First-principles data

Task: estimate the r²SCAN result for Ti2Ru3Bi2 (R3m).
Answer: V/N 17.8 Å³/atom

Task: estimate the MACE-MPA-0 (machine-learned potential) result for wurtzite ZnTe (P63mc) (at 0.5 GPa).
Answer: V/N 29.6 Å³/atom
When ZnTe (P63mc) at ambient pressure is measured, the volume is 27.59 Å³/atom (diffraction).

Q: What does HSE give for Ba3ZnCdSb4 (Cm)?
A: The V/N is 34.5 Å³/atom.

Task: estimate the GGA-PBEsol result for MgHf2 (C2/m).
Answer: V/N 22.0 Å³/atom

Task: estimate the HSE12s result for SrMgZnSi2 (I-4m2).
Answer: V/N 20.9 Å³/atom

Q: What does r²SCAN give for Ca2Ga4Se7S (Pm)?
A: The V/N is 25.1 Å³/atom.

Task: estimate the GGA-PBEsol result for ε1-Cu3Ge (Pmmn) (+1% biaxial strain in the (010) plane).
Answer: V/N 12.3 Å³/atom

Task: estimate the HSE result for Ag4TiTe4 (I-42m).
Answer: V/N 29.9 Å³/atom

Task: estimate the r²SCAN result for Rb2AuI (Fm-3m).
Answer: V/N 39.4 Å³/atom

Q: What does r²SCAN+SOC give for WVN (P2/m)?
A: The V/N is 11.2 Å³/atom.

Q: What does PET-MAD-S 1.6 (machine-learned potential) give for BiAlO3 (P4mm) (at 5 GPa)?
A: The V/N is 10.7 Å³/atom.

Q: What does PET-OMat-S (machine-learned potential) give for Cs2InBiIBr5 (P1)?
A: The V/N is 44.4 Å³/atom.

Task: estimate the GGA-PBEsol result for Cu2HfS3 (P21/m).
Answer: V/N 18.3 Å³/atom

Task: estimate the GGA-PBEsol result for Ti3Cu (I4/mmm).
Answer: V/N 15.0 Å³/atom
In experiments on Ti3Cu (P4/mmm), the volume is 15.53 Å³/atom (diffraction).

Q: What does r²SCAN+rVV10 give for Ta2NbSi (Ama2) (-0.5% biaxial strain in the (010) plane)?
A: The V/N is 16.4 Å³/atom.

Q: What does HSE give for Ga2Al2In3P7 (Imm2)?
A: The V/N is 22.5 Å³/atom.